Computed values

At the optB88-vdW level, Ga$_{3}$AlIn$_{2}$N$_{6}$(10$\bar{1}$0) surface (space group P31m, No. 157) (4.9-Å-thick slab) shows a calculated smallest direct gap of 0.736 eV. According to PBE0@PBE, a (001) slab of aluminium phosphate (AlPO$_{4}$) (space group P2$_{1}$, No. 4) (9.0-Å-thick slab) has a calculated smallest direct gap of 6.522 eV. At the DFT (PBE) level, phenacite-type germanium(IV) nitride(0001) surface (6.2-Å-thick slab) shows a calculated smallest direct gap of 1.224 eV. At the PBE0@PBE level, the (110) surface of InAl2N3 (space group Cmc21) (9.8 Å film) shows a calculated smallest direct gap of 3.505 eV. According to rev-vdW-DF2, a sheet of Bi3SbS2TeSe3 (space group Cm) (2 layers) has a calculated smallest direct gap of 0.359 eV. At the PBE+D3(BJ) level, a freestanding sheet of SnPtSSe$_{3}$ (space group Pm, No. 6) (1 layer thick) shows a calculated smallest direct gap of 1.230 eV. According to HSE06 hybrid DFT, the (11-20) surface of ScGaN2 (space group P3m1) (8.4 Å film) has a calculated smallest direct gap of 2.925 eV. According to HSE06@PBE, a sheet of In4TeSeS2 (space group Cm) (1 layer) has a calculated smallest direct gap of 2.041 eV. According to HSE06 hybrid DFT, CuPt-ordered InGaAs$_{2}$ (space group R3m, No. 160) has a calculated smallest direct gap of 0.499 eV. As measured, Ga0.5In0.5As (alloy, F-43m) has a band gap of 0.72 eV (polycrystal, 300 K, direct, n = 5e16 to 2.5e18 cm-3, photoconductivity). At the HSE06@PBE level, a freestanding sheet of Ga$_{3}$Te$_{2}$Se (space group Cm, No. 8) (1 layer thick) shows a calculated smallest direct gap of 2.075 eV. Measurements on Ga3Te2Se (alloy, C2/m) find a band gap of 1.78 eV (nanostructure, room-temperature photoluminescence). At the DFT (PBE) level, MgInAlO$_{4}$ (space group R3m, No. 160) shows a calculated smallest direct gap of 2.844 eV. According to PBE0@PBE, CsKSnCl$_{6}$(110) surface (space group F$\bar{4}$3m, No. 216) (11.1-Å-thick slab) has a calculated smallest direct gap of 4.757 eV.